{"compound": "Hf1 O8 Si2 Ti1", "space_group": "I-4m2, #119", "method": "DFT (PBEsol)", "hole effective mass (harmonic mean over directions) [m_e]": 2.188}
{"compound": "rock-salt lanthanum antimonide", "method": "DFT (PBE)", "average volume per atom [A^3/atom]": 35.1, "experiment": "volume 33.93 Å³/atom (diffraction)"}
{"compound": "Ga4P3Sb", "space_group": "Amm2", "method": "GFN1-xTB (tight binding)", "average volume per atom [A^3/atom]": 23.9}
{"compound": "YB6 (yttrium hexaboride)", "space_group": "Pm-3m, #221", "method": "r2SCAN meta-GGA", "density of states within about 0.2 eV of the Fermi energy [states/eV per atom]": 0.117, "E_Hill [GPa]": 228.1, "elastic constant C11 [GPa]": 480.7, "elastic constant C12 [GPa]": 28.67, "experiment": "Young's modulus 383 GPa"}